Simulation summary

crystal  space group  lab value  method  average volume per atom [Å^3/atom]
monoclinic Li2WO3(TeO3)  P2_1/c, no. 14  volume 12.21 Å³/atom (293 K, diffraction)  vdW-DF2  13.1
B1 rubidium fluoride  -  volume 22.43 Å³/atom (diffraction)  BEEF-vdW  24.8
hcp yttrium  -  volume 33.01 Å³/atom (diffraction)  rVV10  32.7
monoclinic cobalt diphosphide  P2_1/c, no. 14  -  OFR2  12.9